Calculated properties

* omeiite (OsAs2) [Pnnm], carriers: electrons: a thermal average over PBEsol's bands (fitted to HSE06's, with spin-orbit coupling) electron conductivity effective mass (HSE06) 0.778 mₑ
* Au$_2$Sb$_2$TeSe [P-1, #2]: HSE06 hybrid DFT calculated bandgap 0.35 eV
* ordered Cd$_{0.15}$Zn$_{0.85}$O [Pm, #6]: HSE06 hybrid DFT calculated bandgap 2.18 eV
* BaMg(TeO$_3$)$_2$ [Pnma, #62]: r2SCAN meta-GGA atomic volume 18.0 A^3/atom
* RhH$_3$ [P-3m1, #164]: r2SCAN+rVV10 atomic volume 7.0 A^3/atom
* wurtzite-kesterite Ag$_2$ZnSiS$_4$: r2SCAN meta-GGA mass density 4.36 g/cc, formation energy with respect to competing phases -15 meV per atom, cohesion energy 3.58 eV/atom; vs experiment: density = 4.366 g/cm³ (monoclinic, calculated from X-ray cell)
* fresnoite (Ba$_2$TiSi$_2$O$_8$): r2SCAN meta-GGA atomic volume 14.7 A^3/atom; vs experiment: volume = 14.55 Å³/atom (diffraction)
* calcite-type AlBO3 [R-3c]: r2SCAN, Reuss's bound at 300 K Reuss bulk modulus K$_R$ at 300 K (r2SCAN) 211.7 GPa; vs experiment: bulk modulus = 207.2 GPa (synchrotron powder XRD in a diamond anvil cell at room temperature)
* Ba3Nb5O14N [P2]: r2SCANh calculated minimum direct band gap 2.27 eV, calculated band-gap energy (incl. SOC) 2.25 eV, mass density 5.72 g/cc, formation energy with respect to competing phases 34 meV per atom
* Zn$_5$Be$_4$Fe$_3$Si$_6$O$_{24}$ [P1, #1]: DFT (PBEsol) average linear CTE at 300 K from full quasi-harmonic PBEsol calculations 1.7 10⁻⁶/K, fraction of the positive expansion contribution compensated by NTE modes (mode Grüneisen parameter γ$_i$ < 0) at 300 K, calculated with PBEsol 48 %
* antifluorite Rh$_2$P, (1 1 0) slab: r2SCAN meta-GGA workfunction 4.80 eV
* Hf5Mo9N5 [P4/mmm]: r2SCAN meta-GGA r2SCAN electron-phonon resistivity at 300 K in the lowest-resistivity direction 17.26 micro-ohm cm, resistivity anisotropy ρ$_{max}$/ρ$_{min}$ (r2SCAN) 17.89, ρ$_{ph}$(77 K) from Ziman's formula with r2SCAN 3.26 micro-ohm cm, phonon-limited (1/ρ)(dρ/dT) at T = 300 K from r2SCAN 0.399 % per K, Drude relaxation time at 300 K (r2SCAN) 8.8 fs, unscreened plasma frequency ω$_p$ from the r²SCAN functional 4.70 eV
* Li$_2$In$_3$Sn$_3$ [I-4m2, #119]: r2SCAN meta-GGA enthalpy of formation -0.21 eV/atom
* LaGe [Cmcm]: r2SCAN meta-GGA mass density 6.50 g/cc, formation energy with respect to competing phases 11 meV per atom, cohesion energy 4.84 eV/atom, density of states at the Fermi level 0.55 per eV per atom
* RaLa$_2$Al$_2$O$_7$ [I4/mmm, #139]: HSE06 hybrid DFT calculated bandgap 4.25 eV
* Re$_4$CN [P-6m2, #187], gap: HSE06, wavelength: 365, period: 100, width: 30, height: 150: an index that was given by hand (remark: with an index that was given by hand) wire-grid transmission for the passed polarisation at 365 nm 58 %, thin-film refractive index (n) at λ = 365 nm 4.01, extinction coefficient κ of the film at a wavelength of 365 nm 2.47